cubic SrF₂ (Fm3̄m), -1.5% biaxial strain in the (110) plane | WC | effective mass of electrons: 0.51 m_0
Nb2InC MAX phase (P63/mmc) | r²SCAN | DOS near E_F (about ±0.2 eV): 0.430 states/eV per atom
antifluorite Rb2Se (Fm-3m) | HSE06 | theoretical minimum direct band gap: 3.128 eV
AlN | PBEsol | reciprocal of the direction-averaged inverse hole effective mass: 0.656 m_0 | VRH shear modulus G: 119.8 GPa | Young's modulus E in the Hill approximation: 300.1 GPa | c11: 381.3 GPa | c12: 137.7 GPa; vs expt.: shear modulus = 131 GPa, Young's modulus = 340 GPa (ceramic, 98% AlN), C11 = 411 GPa (wurtzite, single crystal, Brillouin scattering), C12 = 149 GPa (wurtzite, 298 K)
Hf₂CuAl (Fm3̄m) | PET-MAD-S 1.6 (machine-learned potential) (remark: without LO-TO splitting) | highest optical phonon frequency at Γ: 311 cm^-1
BAsO₄ (I4̄), on the lattice of BPO4 | PBEsol | theoretical minimum direct band gap: 4.738 eV
rock-salt RbCl (Fm-3m) | PBE | cell volume per atom: 38 Å³/atom; vs expt.: volume = 35.63 Å³/atom (diffraction)
WSiC2 (R3m) | MACE-MPA-0 (machine-learned potential) | K_0: 176 GPa
TaWMoC2 (R3m) | PET-MAD-S 1.6 (machine-learned potential) | VRH shear modulus G: 127.3 GPa | Young's modulus E in the Hill approximation: 329.8 GPa | c11: 413.3 GPa | c12: 175.8 GPa | c13: 199.7 GPa | c33: 441.4 GPa
hcp Ag | PET-MAD-S 1.6 (machine-learned potential) | cell volume per atom: 17 Å³/atom; vs expt.: volume = 17.81 Å³/atom (diffraction)
KInSe2 (I4/mcm) | PBEsol | theoretical minimum direct band gap: 1.737 eV; vs expt.: KInSe2 (C2/c): optical gap = 2.71 eV (at an unstated temperature, from a Tauc plot of absorption, on a film)
TiS (P4/nmm) | r²SCAN | DOS near E_F (about ±0.2 eV): 0.783 states/eV per atom | Fermi-surface average of v_F: 3.882 10⁵ m/s | free-carrier plasma energy averaged over all directions: 5.414 eV | basal-plane Drude plasma energy ħω_p: 6.487 eV | ω_p ∥ c: 1.938 eV | ρ × λ (directional average): 8.564 10⁻¹⁶ Ω m²
ZnO, at 5 GPa | r²SCAN | effective mass of electrons: 0.19 m_0; vs expt.: ZnO (hexagonal, P63mc) at ambient pressure: electron mass = 0.27 m_e (300 K)
B₂NP (P4̄m2) | PET-MAD-S 1.6+D3(BJ) (machine-learned potential) | ΔH_f: -0.5 eV atom⁻¹
full-Heusler ScAu₂Al | PBEsol | DOS near E_F (about ±0.2 eV): 0.446 states/eV per atom | Fermi-surface average of v_F: 7.033 10⁵ m/s | VRH shear modulus G: 25.69 GPa | Young's modulus E in the Hill approximation: 72.36 GPa | c11: 151.3 GPa | c12: 121.8 GPa
VAlNAs (P3m1) | HSE06 | highest spin magnetic moment among all atomic sites: 1.690 μ_B